Computed values

We ran r²SCAN on a neutral Li(i) center in ordered Ge0.25Si0.75 (space group P31m, no. 157) (cell size N_atoms = 72) and found that its calculated widest gap near the Fermi level is 0.595 eV and its calculated gap between filled and empty levels is 0.000 eV.

When an Y(Ti) center in rutile titanium dioxide (on 1 of 8 sublattice sites) is calculated with GGA-PBEsol, the calculated widest gap near the Fermi level is 2.099 eV and the calculated gap between filled and empty levels is 0.000 eV. As measured, undoped TiO2 (rutile, P42/mnm) has a band gap of 3.0 eV (direct).

When a Se(S) center in ordered Cs0.5Rb0.5S (space group Imm2, no. 44) (doped with 12.5% selenium) is calculated with HSE06, the calculated widest gap near the Fermi level is 2.653 eV and the calculated gap between filled and empty levels is 2.653 eV.

When Na2YInI6 (space group R3, no. 146) is calculated with HSE06, the calculated widest gap near the Fermi level is 3.408 eV and the calculated gap between filled and empty levels is 3.408 eV.

When a neutral In vacancy (site 3 of 3) in InAlP2 (space group Pmm2) (24-atom cell) is calculated with HSE06 (remark: doubtful), the calculated widest gap near the Fermi level is 1.399 eV, the net spin moment of the cell is 1 μB and the largest spin moment on one atom is 0.110 μB. In the lab, Al0.5In0.5P (alloy, F-43m) shows a smallest direct gap of 2.61 eV (film, 6e+17 carriers per cm³, p-type cladding layer in laser structure, photoreflectance).

When Re substituting for Ga (site 2 of 2) in CaGa4O7 (space group C2/c) (1 in 8) is calculated with HSE06, the calculated widest gap near the Fermi level is 2.336 eV, the calculated gap between filled and empty levels is 1.660 eV and the net spin moment of the cell is 2 μB.

We ran MS1 on LaGaOSe2 (space group Pca21, no. 29) and found that its calculated widest gap near the Fermi level is 2.128 eV and its calculated gap between filled and empty levels is 2.128 eV.

When X1-gadolinium oxyorthosilicate is calculated with HSE06, the calculated widest gap near the Fermi level is 6.351 eV, the calculated gap between filled and empty levels is 6.351 eV and the largest spin moment on one atom is 6.936 μB. Experiment gives it a band gap of 5.95 eV.